Calculated properties

[BEEF-vdW] spinel CoCr2O4 (Fd-3m): spin moment of Co = 2.31 μB, spin moment of Cr = 2.42 μB
[optB88-vdW] cubic cobaltosic oxide: spin moment of Co = 2.12 μB; vs lab value: ordered moment = 3.02 μB (normal spinel, for Co)
[BEEF-vdW] CdCl2-type cobaltous chloride (R3̄m): spin moment of Co = 2.55 μB; vs lab value: ordered moment = 3.1 μB (rhombohedral, for Co, neutron diffraction)
[HSE06+D3] rutile-type cobaltous fluoride (remark: D3 may have made this false): spin moment of Co = 2.64 μB; vs lab value: ordered moment = 2.57 μB (for Co, at a low temperature)
[B3LYP] CoSb2O6 (P42/mnm): spin moment of Co = 2.61 μB; vs lab value: ordered moment = 3.3 μB (for Co, give or take 0.2, extrapolated to 0 K, by neutron diffraction)
[HSE06+D3] Heusler Co₂MnSi: spin moment of Co = 1.10 μB, spin moment of Mn = 3.33 μB; vs lab value: ordered moment = 0.75 μB (Heusler, for Co), ordered moment = 3.57 μB (Heusler, for Mn)
[r2SCAN+U] inverse spinel cobalt gallate (Imma): spin moment of Co = 2.59 μB
[vdW-DF2] Co2Si (Pnma): spin moment of Co = 0.60 μB
[BLYP] Heusler Co₂FeGe: spin moment of Co = 1.41 μB, spin moment of Fe = 2.87 μB; vs lab value: ordered moment = 2.56 μB (for Fe, 5 K, powder neutron diffraction)
[r2SCAN+U] columbite cobalt(II) niobate: spin moment of Co = 2.61 μB
[PBE+D3] C15 TaCo₂ (Fd3̄m): spin moment of Co = 0.33 μB
[rev-vdW-DF2] LaCoGe₃ (I4mm): spin moment of Co = 0.00 μB
[HSE06 hybrid DFT] Co3Sn2S2 (R-3m): spin moment of Co = 1.29 μB; vs lab value: ordered moment = 0.269 μB (rhombohedral shandite-type kagome, for Co, 2 K, neutron powder diffraction)
[RPBE] ilmenite-type cobalt titanium trioxide: spin moment of Co = 2.46 μB; vs lab value: ordered moment = 3.08 μB (ilmenite, for Co, 1.5 K, neutron powder diffraction)
[r2SCAN+D4] Co2SiO4 (Pnma): spin moment of Co = 2.56 μB; vs lab value: ordered moment = 3.86 μB (olivine, single crystal, for Co, 2.5 K, Co1 site (0,0,0), total moment, single-crystal neutron diffraction)
[r2SCAN+D4] cubic perovskite rubidium cobalt trifluoride: spin moment of Co = 2.59 μB; vs lab value: RbCoF3 (phase not stated): ordered moment = 3 μB (for Co, 4.2 K)
[r2SCANh] Heusler Co₂TiSn: spin moment of Co = 1.45 μB, spin moment of Ti = 0.47 μB; vs lab value: ordered moment = 1.03 μB (for Co, Moment per Co)
[PBE+D3] YCo₃B₂ (P6/mmm): spin moment of Co = 0.00 μB
[r2SCAN meta-GGA] Heusler Co2TiAl (Fm-3m): spin moment of Co = 1.12 μB; vs lab value: ordered moment = 0.35 μB (for Co)
[GGA-PBE] Na₇Co₂O₆ (C2/c): spin moment of Co = 2.36 μB, spin moment of O = 0.26 μB
[optB88-vdW] Co2Al5 (P63/mmc): spin moment of Co = 0.00 μB
[OFR2] Co₂VGa (Fm3̄m): spin moment of Co = 0.96 μB, spin moment of V = 0.19 μB
[B3LYP] L21 Co₂FeSi: spin moment of Co = 1.57 μB, spin moment of Fe = 3.23 μB; vs lab value: ordered moment = 1.2 μB (L2_1 full Heusler, for Co, 300 K, XMCD at L2), ordered moment = 2.6 μB (L2_1 full Heusler, for Fe, 300 K, XMCD at L2)
[BLYP] BaCoF₄ (Cmc2₁): spin moment of Co = 2.51 μB; vs lab value: ordered moment = 3.4 μB (for Co, 4.7 K)